Mg3Y4Sn (R-3m); PET-OMAD-S (machine-learned potential); lowest zone-centre optic mode frequency (negative when imaginary) 76.89 cm⁻¹
monoclinic In3Al2P5 (#12), -1.2% isotropic strain within the (001) plane; GAM; density of states within about 0.2 eV of the Fermi energy 0.413 states/eV per atom
BaAg2SnSe3Te (P1); WC; calculated band-gap energy 0.19 eV
monoclinic C26H20N2O4Se4 (#15); SCAN+rVV10; calculated smallest valence-to-conduction band gap at the same k-point 1.286 eV
trigonal Sn7Si2C3 (#156), under 2 GPa; OFR2; calculated band-gap energy 0.00 eV
triclinic Sn3Ge5Se8 (#1); DFT-HSE06 (remark: doubtful: the k-points may have missed a band edge, or a crossing of bands); calculated band-gap energy 1.29 eV
Ti3VRu4 (P4/mmm); MACE-MPA-0 (machine-learned potential); elastic constant C44 88.93 GPa; polycrystalline Poisson's ratio ν (Hill average) 0.323; v_L (polycrystal) 6.520 km/s; isotropic aggregate V_S 3.331 km/s; θ_D^el 457.4 K
trigonal ScSb5Te9 (#156); r2SCAN+D3(BJ); enthalpy of formation -0.34 eV/atom
orthorhombic MgPb2SeTe2 (#71); DFT-r2SCAN (remark: without LO-TO splitting); highest optical phonon frequency at Γ 206 cm⁻¹
monoclinic NiAg5In4 (#12); DFT-PBEsol; mean atomic volume 19.9 Å³/atom
YRh2Si2 (I4/mmm); AM05 (remark: doubtful: it includes the strain energy of another functional's geometry); enthalpy of formation -1.18 eV/atom
pyrite-type palladium diselenide; rVV10; mean atomic volume 21.2 Å³/atom [experiment: PdSe2 (Pbca): volume 21.20 Å³/atom (diffraction)]
BaLa2Ir (R-3m), +1% biaxial strain in the (0001) plane, other dimensions held; TM; density of states within about 0.2 eV of the Fermi energy 0.943 states/eV per atom; mean Fermi speed 2.861 10⁵ m/s; elastic strain energy 1.446 meV per atom; average in-plane stress (σ_xx + σ_yy)/2 (tensile > 0) 0.658 GPa
cubic CoPt3 (#221), -0.5% [001] uniaxial strain; DFT-PBEsol; orbital magnetic moment of the most magnetic element 0.057 μ_B; elastic strain energy 0.244 meV per atom; uniaxial stress (tension positive) -1.121 GPa
tetragonal K2LiScBr6 (#124); DFT-r2SCAN; calculated band-gap energy 2.94 eV
hexagonal BaAl2Ga2O7 (#176), under 4.5 GPa; RS-DDH; calculated smallest valence-to-conduction band gap at the same k-point 7.274 eV